formula & symmetry & system & method & remark & maximum zone-center phonon frequency (no LO-TO splitting) [cm^-1] & measured \\
\hline
Cd2Zn3Te5 & I-4m2 & - & MACE-MPA-0 (machine-learned potential) & without LO-TO splitting & 178 & - \\
orthorhombic perovskite magnesium metagermanate & - & - & DFT (r2SCAN) & without LO-TO splitting & 773 & MgGeO3 (R-3): highest zone-centre phonon = 719 cm⁻¹ (powder, 293 K, Raman spectroscopy) \\
HfNbC$_2$ & R3m & using the TiNbC$_2$ cell parameters & DFT (PBEsol) & without LO-TO splitting & 780 & - \\
Cs2Na3LiAsP & Pm & - & DFT (r2SCAN) & without LO-TO splitting & 305 & - \\
LaPtAsF & P4/nmm & - & PET-MAD-S 1.6 (machine-learned potential) & doubtful: it relaxed to a cell whose proportions differ from the given one's by over 8%; without LO-TO splitting & 252 & - \\
HfZrNbTe$_6$ & P3m1 & - & rVV10 & without LO-TO splitting & 222 & - \\
Cu$_4$InSn & F$\bar{4}$3m & - & DFT (PBEsol) & without LO-TO splitting & 285 & - \\
CaNiSiGe$_2$ & I4mm & - & PET-OMat-S (machine-learned potential) & without LO-TO splitting & 365 & - \\
Ti$_2$PdAu & Fm$\bar{3}$m & - & DFT (PBEsol) & without LO-TO splitting & 210 & - \\
Na2HgSiS2Se2 & C2 & - & PET-OMAD-S+D3(BJ) (machine-learned potential) & without LO-TO splitting & 553 & - \\
titanite-type CaGe$_2$O$_5$ & C2/c & - & r²SCAN+D3(BJ) & without LO-TO splitting & 885 & - \\
trigonal barium disilicide & P$\bar{3}$m1 & pressure: 0.5 GPa & DFT (PBEsol) & without LO-TO splitting & 422 & BaSi2 (orthorhombic, Pnma): highest zone-centre phonon = 486 cm⁻¹ (film, Raman microscopy) \\
Ti2Co & I4/mmm & - & hybrid DFT (HSE06) & without LO-TO splitting & 336 & - \\
carbon tetrafluoride phase II & - & pressure: 1 GPa & HSE06+D3 & without LO-TO splitting & 1341 & - \\
In5PSb4 & R3m & -3% biaxial strain in the (0001) plane & DFT (PBEsol) & without LO-TO splitting & 300 & - \\
CaGa$_2$S$_2$Se$_2$ & Cccm & - & SevenNet-l3i5 (machine-learned potential) & without LO-TO splitting & 362 & - \\